Computed values

[optB88-vdW] PbSe, sheet, +1.2% biaxial strain in its plane: direction-averaged hole mass m_h (harmonic mean) = 0.161 m0, energy relative to the unstrained structure = 3.216 meV per atom, average in-plane stress (tensile positive) = 0.849 N/m
[LDA] V2CN (P4/mmm, no. 123): DOS within ~0.2 eV of E_F = 0.612 states/eV per atom, avg. Fermi velocity v_F = 4.785 10⁵ m/s
[PBE] InCrO3 (Pna21, no. 33), magnetic moments reversed on every other (010) plane: largest local magnetic moment (spin contribution) = 2.331 μB, total energy with respect to the ferromagnetically initialized calculation = -21.29 meV per Cr atom [measured: InCrO3 (Pnma): ordered moment 2.5 μB (for Cr, at 1.5 K, by neutron diffraction, on a polycrystal)]
[PBEsol] LiDyPd4 (F-43m, no. 216), biaxially strained by -2.25% in the (001) plane: V/N = 16.8 A^3/atom